DFT results

According to HSE06, Sn7SSe4Te2 [#166] (at the lattice parameters of Pb7SSe4Te2) has a calculated smallest valence-to-conduction band gap at the same k-point of 0.188 eV. At the r²SCANh level, Cu2HgSiS4 [I-42m] shows a calculated smallest valence-to-conduction band gap at the same k-point of 1.403 eV. According to WC, TlAlW2O8 [#164] has a calculated smallest valence-to-conduction band gap at the same k-point of 4.755 eV. At the HSEsol level, AuAlSiO4 [#82] shows a calculated smallest valence-to-conduction band gap at the same k-point of 2.794 eV. According to r2SCAN, NaAg2AlF6 [Fm-3m] (at 1.5 GPa) has a calculated smallest valence-to-conduction band gap at the same k-point of 3.117 eV. According to HSE06+D3(BJ), tetragonal SnO (uniaxial [110] strain of +2.4%, laterally clamped) has a calculated smallest valence-to-conduction band gap at the same k-point of 2.393 eV, a strain energy per atom of 5.874 meV/atom and an axial stress under uniaxial loading (tensile positive) of 4.694 GPa. In experiments on unstrained SnO (P4/nmm), the smallest direct gap is 2.5 eV. According to LAK, InAl3N2P2 [P3m1] has a calculated smallest valence-to-conduction band gap at the same k-point of 0.430 eV. At the GW (G₀W₀@HSE06) level, antipolar orthorhombic ZrO2 (+0.8% (001) biaxial strain) shows a calculated smallest valence-to-conduction band gap at the same k-point of 5.854 eV. As measured, unstrained ZrO2 (monoclinic, P21/c) has a smallest direct gap of 5.3 eV (electron energy loss spectroscopy). At the DD-PBE0 level, O [#63] (starting from the Cmcm structure) shows a calculated smallest valence-to-conduction band gap at the same k-point of 1.909 eV. According to vdW-DF-cx, Sc2O3 [#12] has a calculated smallest valence-to-conduction band gap at the same k-point of 3.893 eV. As measured, Sc2O3 (Ia-3) has a band gap of 6.3 eV. At the HSE06 level, orthorhombic Cu2ZnSiSe4 (1.5 GPa) shows a calculated smallest valence-to-conduction band gap at the same k-point of 1.795 eV and a median photon energy of the optical transitions of 6.157 eV. When Cu2ZnSiSe4 (wurtz-stannite, Pmn21) at ambient pressure is measured, the smallest direct gap is 2.35 eV (300 K). At the HSE06 level, WO3 [#129] (sheared by +2.25% between the [100] and [001] axes) shows a calculated smallest valence-to-conduction band gap at the same k-point of 1.730 eV, a strain energy per atom of 1.385 meV/atom and a τ of 1.412 GPa. Experimentally, unstrained WO3 (P21/c) has a smallest direct gap of 3.5 eV (direct optical gap, photoelectrochemical). At the LDA level, C10H7N3 [P-1] (-1.2% biaxial strain in the (010) plane) shows a calculated smallest valence-to-conduction band gap at the same k-point of 2.140 eV. According to HSE06, CuBSSe [Cc] (+1.6% biaxial strain in the (100) plane, other dimensions held) has a calculated smallest valence-to-conduction band gap at the same k-point of 2.450 eV, a median photon energy of the optical transitions of 6.724 eV, a strain energy per atom of 6.172 meV/atom and a mean in-plane stress (negative in compression) of 3.846 GPa. According to TASK, Pb3O4 [P42/mbc] (+2% biaxial strain in the (100) plane) has a calculated smallest valence-to-conduction band gap at the same k-point of 2.010 eV. According to HSE06+D3(BJ), Sn3TeSe5 [R3] has a calculated smallest valence-to-conduction band gap at the same k-point of 1.153 eV. At the PBEsol level, Mg2ZnGe2O7 [#113] shows a calculated smallest valence-to-conduction band gap at the same k-point of 2.233 eV. At the PBEsol level, B7NP6 [#119] (-1.5% (001) biaxial strain) shows a calculated smallest valence-to-conduction band gap at the same k-point of 0.369 eV. At the HSE06 level, wolframite-type GaTaO4 [#13] ((010) biaxial strain, ε∥ = +2%, ε⊥ = 0) shows a calculated smallest valence-to-conduction band gap at the same k-point of 5.218 eV and a mean in-plane stress (negative in compression) of 9.783 GPa. At the HSEsol level, Sr4PBiS [#107] (3 GPa) shows a calculated smallest valence-to-conduction band gap at the same k-point of 1.185 eV. At the r2SCAN level, RbBe4As3 [#123] (at the lattice parameters of CsBe4As3) shows a calculated smallest valence-to-conduction band gap at the same k-point of 1.231 eV. According to mBJ, Sr3Bi2O8 [#166] (at the lattice parameters of Sr3V2O8) has a calculated smallest valence-to-conduction band gap at the same k-point of 2.932 eV. According to rev-vdW-DF2, ScGe2SbTe5 [#156] (+1% (0001) biaxial strain) has a calculated smallest valence-to-conduction band gap at the same k-point of 0.409 eV. At the LDA level, pyrochlore Ca2Ta2O7 shows a calculated smallest valence-to-conduction band gap at the same k-point of 2.431 eV.